DFT results

- ZrCoLa$_{2}$O$_{6}$ (P4/mmm, #123): DFT (PBEsol) density 6.936 g/cm³, mean distance to the nearest neighbour 2.083 Å, lattice constant a 3.995 Å, lattice constant c 7.860 Å, mean distance from the Zr site to its 6 nearest neighbours 2.017 Å
- cubic cesium germanium iodide: r2SCAN meta-GGA density 4.673 g/cm³, mean distance to the nearest neighbour 3.210 Å, lattice constant a 5.928 Å, mean distance from the I site to its 2 nearest neighbours 2.964 Å; vs experiment: a = 6.05 Å (cubic perovskite, 573 K)
- GaIn$_{2}$SbAs$_{2}$ (Imm2, #44): DFT (PBEsol) density 5.572 g/cm³, mean distance to the nearest neighbour 2.600 Å, lattice constant a 4.299 Å, lattice constant b 4.324 Å, lattice constant c 18.31 Å, mean distance from the Sb site to its 4 nearest neighbours 2.706 Å
- Ba2ZrHfO6 (Fm-3m): DFT (PBE) density 7.122 g/cm³, mean distance to the nearest neighbour 2.274 Å, lattice constant a 8.421 Å, mean distance from the Hf site to its 6 nearest neighbours 2.095 Å
- ordered AlSe$_{0.5}$S$_{0.5}$ (P-6m2, #187): PBE+D3(BJ) density 2.986 g/cm³, mean distance to the nearest neighbour 2.385 Å, lattice constant a 3.640 Å, mean distance from the Al site to its 4 nearest neighbours 2.431 Å
- Au$_{2}$Mn (I4/mmm, #139): DFT (PBE) density 14.72 g/cm³, mean distance to the nearest neighbour 2.785 Å, lattice constant a 3.400 Å, mean distance from the Mn site to its 8 nearest neighbours 2.785 Å; vs experiment: density = 15.33 g/cm³ (body-centred tetragonal, powder, Debye-Scherrer X-ray diffraction), a = 3.363 Å (body-centred tetragonal, powder, Debye-Scherrer X-ray diffraction)
- ordered Sb$_{0.5}$P$_{1.5}$Ga (Imm2, #44): DFT (PBEsol) density 4.595 g/cm³, mean distance to the nearest neighbour 2.416 Å, lattice constant a 3.835 Å, lattice constant b 13.91 Å, lattice constant c 4.798 Å, mean distance from the Sb site to its 4 nearest neighbours 2.627 Å
- HfNbV2O8 (C2/m): DFT (PBE) density 6.141 g/cm³, mean distance to the nearest neighbour 1.990 Å, lattice constant a 9.385 Å, lattice constant b 6.153 Å, lattice constant c 4.695 Å, β of the conventional cell 90.33 °
- L10 FePd (P4/mmm), at 1.5 GPa: DFT (PBEsol) density 10.30 g/cm³, mean distance to the nearest neighbour 2.639 Å, shortest distance from Pd to another atom 2.639 Å
- Zn$_{4}$YBa$_{2}$O$_{8}$ (Cmmm, #65): DFT (PBE) density 5.799 g/cm³, mean distance to the nearest neighbour 2.112 Å, lattice constant a 4.075 Å, lattice constant b 27.36 Å, lattice constant c 3.868 Å, mean distance from the Zn site to its 4 nearest neighbours 2.006 Å
- Ga2NP (P-6m2): PBE+D3(BJ) density 3.914 g/cm³, mean distance to the nearest neighbour 2.092 Å, lattice constant a 3.624 Å, lattice constant c 6.878 Å, mean distance from the Ga site to its 3 nearest neighbours 2.092 Å
- Mg$_{3}$Cs$_{2}$N$_{2}$Se (P6/mmm, #191): DFT (PBE) density 2.768 g/cm³, mean distance to the nearest neighbour 2.553 Å, lattice constant a 6.630 Å, mean distance from the Mg site to its 2 nearest neighbours 1.914 Å
- NbZr$_{3}$Se$_{8}$ (Pmm2, #25): PBE+D3(BJ) density 5.664 g/cm³, mean distance to the nearest neighbour 2.582 Å, lattice constant a 3.650 Å, lattice constant b 10.73 Å, lattice constant c 7.473 Å, mean distance from the Nb site to its 6 nearest neighbours 2.617 Å
- ordered SnS$_{0.5}$Se$_{0.5}$ (Pmn2$_{1}$, #31): rev-vdW-DF2 density 5.578 g/cm³, mean distance to the nearest neighbour 2.716 Å, lattice constant a 4.108 Å, lattice constant b 11.46 Å, lattice constant c 4.406 Å, mean distance from the Sn site to its 3 nearest neighbours 2.746 Å
- AuBiSe2 (R-3m): r2SCAN meta-GGA density 9.648 g/cm³, mean distance to the nearest neighbour 2.862 Å, lattice constant a 4.171 Å, lattice constant c 19.32 Å, mean distance from the Au site to its 6 nearest neighbours 2.824 Å
- Sn2SSe3 (P-3m1): PBE+D3(BJ) density 5.944 g/cm³, mean distance to the nearest neighbour 2.764 Å, lattice constant a 3.785 Å, lattice constant c 22.81 Å, mean distance from the Sn site to its 6 nearest neighbours 2.780 Å
- SeSi$_{3}$O$_{8}$ (C2, #5): DFT (PBEsol) density 2.792 g/cm³, mean distance to the nearest neighbour 1.639 Å, lattice constant a 7.400 Å, lattice constant b 6.215 Å, lattice constant c 7.575 Å, β of the conventional cell 96.17 °
- Hg$_{2}$PF (R3m, #160): DFT (PBEsol) density 8.105 g/cm³, mean distance to the nearest neighbour 2.456 Å, lattice constant a 4.218 Å, lattice constant c 18.00 Å, mean distance from the F site to its 4 nearest neighbours 2.541 Å
- LuNbO2 (R-3m): DFT (PBEsol) density 10.84 g/cm³, mean distance to the nearest neighbour 2.238 Å, lattice constant a 3.225 Å, lattice constant c 15.29 Å, mean distance from the Lu site to its 6 nearest neighbours 2.218 Å
- Ga$_{4}$NP$_{2}$Sb (P-4m2, #115): r2SCAN meta-GGA density 5.072 g/cm³, mean distance to the nearest neighbour 2.286 Å, lattice constant a 3.830 Å, lattice constant c 10.63 Å, mean distance from the Ga site to its 4 nearest neighbours 2.342 Å
- CdVHf (I4mm, #107): DFT (PBEsol) density 10.53 g/cm³, mean distance to the nearest neighbour 2.857 Å, lattice constant a 2.857 Å, lattice constant c 13.20 Å, mean distance from the Hf site to its 12 nearest neighbours 2.963 Å
- NiAgLa (P-6m2, #187): DFT (PBE) density 7.513 g/cm³, mean distance to the nearest neighbour 2.801 Å, lattice constant a 4.477 Å, lattice constant c 3.890 Å, mean distance from the Ni site to its 3 nearest neighbours 2.585 Å
- Si3C5 (P-43m): DFT (PBEsol) density 3.267 g/cm³, mean distance to the nearest neighbour 1.735 Å, lattice constant a 4.186 Å, mean distance from the C site to its 4 nearest neighbours 1.784 Å
- FeMnAs (P-62m, #189): DFT (PBE) density 7.850 g/cm³, mean distance to the nearest neighbour 2.430 Å, lattice constant a 6.377 Å, lattice constant c 3.346 Å, mean distance from the Mn site to its 11 nearest neighbours 2.681 Å; vs experiment: a = 6.263, c = 3.544 Å (diffraction)